DFT results

Calculations on ordered Mg0.5Zn0.5O in P-4m2 (at 10 gigapascals) with HSEsol yield a computed smallest valence-to-conduction band gap at the same k-point of 3.845 eV. Experiment gives Mg0.5Zn0.5O (alloy, P63mc) a band gap of 4.5 eV (film).

Calculations on Cu2InAlO4 in P2/m with PW91 yield an orientationally averaged effective hole mass (harmonic average) of 1.237 m₀.